DFT results

At the r²SCAN level, Li3Cu2P2 (P-4m2) shows a calculated bandgap of 0.0 eV.
According to r2SCAN+rVV10 with independent particles and HSE06's gap, at 589 nm, lithium beryllium phosphide (LiBeP) (P4/nmm) has a birefringence at 589 nm (if below the direct band gap) of 0.148 and a sub-direct-gap refractive index n(589 nm) of 3.02.
According to r²SCAN, CuTl2 (Fm-3m) has a volume of 23 Å^3/atom.
According to HSE06, gold scandium selenide (AuScSe<sub>2</sub>) (R-3m) has a calculated smallest direct gap of 2.22 eV and a calculated E<sub>g</sub> (with SOC) of 1.33 eV.
At the HSE06 level, cinnabar-type HgO (P3<sub>1</sub>21) shows a calculated smallest direct gap of 2.77 eV.
At the r²SCAN level, thallium cobalt platinum selenide (Tl<sub>2</sub>CoPt<sub>3</sub>Se<sub>6</sub>) (P-3m1) shows a λ<sub>ep</sub>⟨(ħω)²⟩ with the r²SCAN functional of 86 meV² and a logarithmic average phonon frequency ω<sub>log</sub> in r2SCAN of 10.3 meV.
According to r2SCAN+rVV10, AgAsSe2 (Cc) has a volume of 23 Å^3/atom. When AgAsSe2 (R-3m) is measured, the volume is 22.54 Å³/atom (diffraction).
At the r²SCAN level, Cs<sub>2</sub>HBr<sub>3</sub>Cl<sub>2</sub> (C2/m) shows a crystallographic density D<sub>x</sub> of 3.39 g cm⁻³, a formation energy with respect to competing phases of 40 meV/atom and a cohesion energy of 2.52 eV atom⁻¹.
According to GGA-PBE, intermetallic LiThCu<sub>4</sub> (F-43m) (wavelength: 633, thickness: 10) has a volume-normalized absorption cross-section of a small spherical particle in water, averaged over λ = 700–1350 nm of 4.5 μm² per μm³ and an average interband ε<sub>2</sub> from 800 to 2500 nm of 48.5.
At the r²SCAN level, intermetallic Zr<sub>6</sub>FeSn<sub>2</sub> (P-62m) shows a crystallographic density D<sub>x</sub> of 7.19 g cm⁻³, a formation energy with respect to competing phases of 25 meV/atom, a cohesion energy of 5.42 eV atom⁻¹ and a density of states at the Fermi level of 0.96 per eV per atom.
According to r2SCAN, from the optical spectrum, calcium magnesium zirconium boride (CaMg<sub>6</sub>ZrB<sub>4</sub>) (P3m1) has a conduction-electron plasma energy of 4.04 eV.
According to r²SCAN, intermetallic PdBe<sub>12</sub> (I4/mmm) has an rms electron velocity at the Fermi level of 6.23 10⁵ m/s.
According to r²SCAN, intermetallic Mg<sub>6</sub>GaPb<sub>2</sub> (P-62m) has a ΔH<sub>f</sub> of -0.1 eV atom⁻¹.
At the r²SCAN level, MoO<sub>3</sub>·H<sub>2</sub>O (Cmc2<sub>1</sub>) shows an electronic contribution to the dielectric constant of 4.28.
According to HSE06, 3R-AgInO<sub>2</sub> has a ΔH<sub>f</sub> of -1.1 eV atom⁻¹.
At the r²SCAN level, indium tantalum telluride (In<sub>3</sub>TaTe<sub>4</sub>) (I-43m) shows a calculated Kane energy parameter of the lowest vertical band-to-band transition of 0.00 eV.